DFT results

With HSE06, we obtain for a neutral Sn monovacancy (V_Sn) (site 1 of 3) in C2SiSn in #156 (36-atom host supercell) (remark: doubtful: the moment doesn't fit the electron count, so bands are partly filled on this k-mesh) a calculated maximum gap around the Fermi energy of 0.371 eV, a calculated energy separation between the highest filled and lowest empty states of 0.000 eV, a total spin magnetic moment of the cell of 3 μ_B and a maximum site-projected spin moment of 0.411 μ_B.
With r2SCAN, we obtain for Cd6SSe2Te3 in #156 a calculated maximum gap around the Fermi energy of 0.620 eV and a calculated energy separation between the highest filled and lowest empty states of 0.620 eV.
Experiment gives unstrained MoTe2 (2H, P63/mmc) a band gap of 1.0 eV. Calculations on 2H-molybdenum ditelluride in #194 (biaxially strained by -2% in the (0001) plane) with HSE06 (remark: doubtful: the step to a band edge, which was taken from another method's bands, may not hold here) yield a calculated maximum gap around the Fermi energy of 1.143 eV and a calculated energy separation between the highest filled and lowest empty states of 1.143 eV.
Calculations on TiSnS4 in P-3m1 with PBEsol0 yield a calculated maximum gap around the Fermi energy of 1.667 eV and a calculated energy separation between the highest filled and lowest empty states of 1.667 eV.
In experiments on undoped KTa0.5Nb0.5O3 (alloy), the band gap is 3.6 eV. Calculations on the neutral O self-interstitial (O_i) in K2NbO6Ta in #38 (30-atom host supercell) with LAK yield a calculated maximum gap around the Fermi energy of 2.581 eV and a calculated energy separation between the highest filled and lowest empty states of 2.581 eV.
Calculations on Y substituting for Zr (site 2 of 2) in HfZr3O8 in Pmm2 (1 in 6) with RPBE (remark: doubtful: the moment doesn't fit the electron count, so bands are partly filled on this k-mesh) yield a calculated maximum gap around the Fermi energy of 4.086 eV and a calculated energy separation between the highest filled and lowest empty states of 0.000 eV.
With HSE06, we obtain for an O substitutional on N (O_N) in WN2 (tungsten dinitride) in #227 (on 1 of 16 sublattice sites) (remark: doubtful: the step to a band edge, which was taken from another method's bands, may not hold here) a calculated maximum gap around the Fermi energy of 0.712 eV and a calculated energy separation between the highest filled and lowest empty states of 0.000 eV.
Experiment gives As3Ga4P (alloy, F-43m) a band gap of 1.72 eV (film, photoluminescence). With PBE, we obtain for a Si substitutional on Ga (Si_Ga) (site 4 of 4) in As3Ga4P in #160 (biaxial ε∥ = -0.5% in (0001) ({111} in cubic indices), 1/16 substitution) a calculated maximum gap around the Fermi energy of 0.340 eV and a calculated energy separation between the highest filled and lowest empty states of 0.000 eV.
In experiments on SnO2 (rutile, P42/mnm), the band gap is 3.8 eV (powder, UV-vis-NIR diffuse reflectance). With r2SCAN, we obtain for SnO2 (stannic oxide) in #154 a calculated maximum gap around the Fermi energy of 2.333 eV and a calculated energy separation between the highest filled and lowest empty states of 2.333 eV.
With PBE, we obtain for a P substitutional on O (P_O) in a sheet of WO2 (tungsten dioxide) (dopant: P, 7.14%) a calculated maximum gap around the Fermi energy of 1.155 eV and a calculated energy separation between the highest filled and lowest empty states of 0.000 eV.
Calculations on an I substitutional on Se (I_Se) (2-fold site) in LiPSe2 in #9 (ε_biaxial = +2.4%, strain plane (100) in the ordered-cell basis, doping level 1/16) with RPBE yield a calculated maximum gap around the Fermi energy of 0.365 eV and a calculated energy separation between the highest filled and lowest empty states of 0.000 eV.
Calculations on a Se substitutional on S (Se_S) in BaNa2S2 in #164 (on 1 of 12 sublattice sites) with mBJ yield a calculated maximum gap around the Fermi energy of 4.381 eV and a calculated energy separation between the highest filled and lowest empty states of 4.381 eV.